HSE06 run on ZnGa₂GeN₄ [#82] finished: calculated band gap = 2.9 eV [observed: ZnGa2GeN4 (alloy, P63mc): band gap = 3.02 eV]
r2SCAN+U+rVV10 run on FeBrCl₂ [#15] finished: calculated band gap = 1.1 eV